Simulation summary

When a thin film exposing the (0001) face of Zr3In (thickness t ≈ 10 Å) is calculated with HSE06, the density of states within about 0.2 eV of the Fermi level is 1.187 states/eV per atom. When the neutral Sb vacancy (site 3 of 6) in InGa6AsSb6 (space group Cm, No. 8) (42 atoms per supercell, pure elements as reference) is calculated with PBEsol+D3(BJ) (remark: doubtful: it includes the strain energy of another functional's geometry), the formation energy is 1.4 eV. When a Pb-for-In substitution (10-fold site) in Ag4In5 (space group C2/m, No. 12) (1-in-15 replacement) is calculated with HSE06, the density of states within about 0.4 eV of the Fermi level is 0.278 states/eV per atom. We ran PBEsol on a Ti-for-Hf substitution in HfZrV4 (space group F-43m, No. 216) (1-in-4 replacement) and found that its density of states within about 0.4 eV of the Fermi level is 1.842 states/eV per atom. When InGaAlAs3 (space group P3m1, No. 156) is calculated with HSE06, the volume is 25 Å³/atom. We ran PET-MAD-S 1.6 (machine-learned potential) on Sr3Cd4La (space group P4/mmm) and found that its volume is 32 Å³/atom. We ran r²SCAN-L on the neutral vanadium vacancy (site 2 of 3) in V3W3N4 (space group P4mm, No. 99) (supercell of 40 atoms) and found that its density of states within about 0.4 eV of the Fermi level is 0.498 states/eV per atom. We ran r2SCAN on Ti2MoAu(110) surface (space group Fm-3m, No. 225) (film 6.7 angstroms in thickness) and found that its work function is 4.4 eV. When Zr3Fe(100) surface (space group Cmcm, No. 63) (film 8.1 angstroms in thickness) is calculated with r2SCAN, the mean distance to the nearest neighbour is 2.546 Å, the distance between the film's outermost nuclei is 6.560 Å and the shortest distance between two atoms is 2.403 Å. When RuPtAl2 (space group P4/mmm) is calculated with r2SCAN, the lattice constant a is 4.181 Å, the lattice constant c is 3.112 Å, the density is 10.69 g/cm³, the mean distance to the nearest neighbour is 2.606 Å and the mean distance from Pt to its 8 nearest neighbours is 2.606 Å. When an I-for-Te substitution in Cs2NaLiTe2 (space group P-4m2, No. 115) (1-in-8 replacement) is calculated with LAK (remark: doubtful: it includes the strain energy of another functional's geometry), the substitution energy is 0.9 eV. When Ga4Al2N3As3 (space group R3, No. 146) is calculated with SevenNet-l3i5 (machine-learned potential), the elastic Debye temperature is 240.8 K. When Ag substituting for Ta (3-fold site) in TaN (space group P-62m) (1 in 18) is calculated with PBEsol, the substitution energy is 4.9 eV. We ran HSE06 on a neutral S vacancy (site 5 of 5) in Mg2Cd3S5 (space group R3m) (30-atom cell, from the pure elements) (remark: doubtful: it includes the strain energy of another functional's geometry) and found that its formation energy is 4.0 eV. When ZrO2 (P42/nmc) is measured, the volume is 11.16 Å³/atom (diffraction). When ZrO2 (space group P4_2/nmc, No. 137) is calculated with HSE06, the volume is 11 Å³/atom. When MgCd2STeSe (space group C2/c, No. 15) is calculated with r2SCAN (remark: doubtful), the hole mass (harmonic mean over directions) is 0.410 m_e. We ran r²SCAN+D3(BJ) on Cs2RuCl6 (space group Fm-3m, No. 225) and found that its largest spin moment on one atom is 1.417 μB. We ran r2SCAN on Pt substituting for Li in LiIrPb2O6 (space group R3) (1 in 4) and found that its density of states within about 0.4 eV of the Fermi level is 0.402 states/eV per atom. We ran r²SCAN+D3(BJ) on a 2D form of GeAs2 (space group Pbam, No. 55) (1 monolayer) and found that its hole mass (harmonic mean over directions) is 0.592 m_e. When neutral antisite Ti on the W sublattice in TiWB2 (space group Pmc2_1, No. 26) (32 atoms per supercell, pure elements as reference) is calculated with PBEsol, the formation energy is -0.6 eV. When LuLi2Ag3 (space group P-3m1) is calculated with PBEsol, the bulk modulus is 59 GPa. When the neutral Al vacancy in a sheet of AlGeTe3 (supercell of 40 atoms) is calculated with r²SCAN+D3(BJ) (remark: doubtful), the computed widest gap near the Fermi level is 1.165 eV. We ran HSE06 on MnFe4PtNi4(110) surface (space group P4mm, No. 99) (film 7.2 angstroms in thickness) and found that its density of states within about 0.2 eV of the Fermi level is 0.287 states/eV per atom, its spin polarisation near the Fermi level is -21.18 % and its largest spin moment on one atom is 4.386 μB. We ran r2SCAN on a neutral C vacancy in Y2FeZnC (space group P4/mmm) (30-atom cell) (remark: doubtful) and found that its mean outward shift of the defect site's first shell of neighbours is -0.091 Å and its largest shift of a host atom is 0.104 Å.